Calculated properties

tetragonal Sr2ZnMoO6, tantalum at the molybdenum position, substituted fraction x = 1/4 / r²SCAN+D3(BJ)-ATM / largest spin moment on one atom 0.091 μB
Cd3ZnHgSeTe4 [C222, #21] / DFT-r2SCAN / hole mass (harmonic mean over directions) 0.166 m_e / energy of mixing from Cd3Hg2SeTe4 and Cd3Zn2SeTe4 in the I-4m2 structure -0.352 meV/atom
GaAlCO [P3m1, #156], zinc at the aluminum position, substituted fraction x = 1/9 / DFT-PBEsol / lattice constant a 3.270 Å / lattice constant c 5.066 Å / mean distance from the doped site to its 4 nearest neighbours 2.196 Å / change in volume per atom -0.016 %
BAlAsSb [R3m], (11-20) surface, 3.8 Å film / DFT-r2SCAN / electron affinity 4.0 eV
chromium iron nitride CrFeN2 [P3m1, #156], sulfur at the nitrogen position (next to 1 Cr and 3 Fe), dopant: S, 25% / RPBE / density of states within about 0.4 eV of the Fermi level 0.665 states/eV per atom / spin polarisation near the Fermi level -9.98 % / net spin moment of the cell 4.228 μB / largest spin moment on one atom 1.705 μB
Pd3PtGe2Si2 [Pm, #6] / DFT-PBEsol / mean distance from Pd to its 10 nearest neighbours 2.692 Å / mean distance from Pt to its 10 nearest neighbours 2.694 Å
Al5P3As2 [R3m] / DFT-PBEsol / lowest optical phonon at the zone centre (negative if imaginary) 58.01 cm⁻¹
nickel trialuminide (NiAl3) [R-3m, #166], (11-20) surface plane, 5.7 Å thin film / r²SCAN+rVV10 / work function 4.4 eV
MoGe2 [Pnma], (100) surface, 12.6 Å film / DFT-PBEsol / surface energy 2.0 J/m²
zirconium tantalum carbide ZrTa2C3 [P-3m1, #164], tungsten at the tantalum position, substituted fraction x = 1/8 / DFT-PBEsol / lattice constant a 3.183 Å / lattice constant c 7.807 Å / mean distance from the doped site to its 6 nearest neighbours 2.212 Å / change in volume per atom -0.642 %
monoclinic hafnium(IV) oxide(001) surface [P2_1/c, #14], 10.5 Å thin film / HSE06@PBE / ionization potential 8.4 eV
β-aluminium trifluoride / DFT-PBE / lattice constant a 7.058 Å / lattice constant b 12.22 Å / lattice constant c 7.292 Å [expt.: a = 6.931, b = 12.002, c = 7.134 Å (diffraction, on the paper's own axes)]
Ga3P2As [P3m1], (11-20) surface, 3.9 Å film / WC / surface energy 0.6 J/m²
InAlPAs [Pm, #6], neutral aluminum vacancy (site 2 of 3), cell size N_atoms = 24 / DFT-PBE / mean outward shift of the defect site's first shell of neighbours -0.257 Å / largest shift of a host atom 0.495 Å
β-TiCl3 [P63/mcm] / DFT-PBEsol / density of states within about 0.4 eV of the Fermi level 0.521 states/eV per atom
ZrTiSe3Te [Pm, #6] / PBE+D3(BJ) / mean spacing of the layers 6.148 Å
Ge5Si3 [P3m1] / DFT-PBEsol / lattice constant a 3.944 Å / lattice constant c 12.93 Å
scandium orthotantalate (ScTaO4) [C2/c, #15] / DFT (LDA) / volume 10 Å³ per atom
matlockite-type BaFCl / PBE0@PBE / calculated band gap 7.6 eV
GeBiAsSe4, sheet / r²SCAN+rVV10 (remark: doubtful) / ionization potential 5.0 eV
Na-W compound Na3W5 [R32, #155] / PBE+rVV10L (remark: doubtful: it includes the strain energy of another functional's geometry) / energy of mixing from Na and W in the Pm-3n structure 1370 meV/atom
tantalum niobium molybdenum carbide Ta2Nb2Mo2C3 [C2/m, #12], (001) surface plane, 7.0 Å thin film / DFT-PBEsol / surface energy 2.6 J/m²
BiSb3S3Te3 [Cm, #8], 2D slab, 2 layers thick / DFT (LDA) / calculated band gap 0.3 eV
Ga2AlP2As(11-20) surface [P3m1, #156], 4.0 Å thin film / HSE06@PBE / calculated smallest direct gap 2.732 eV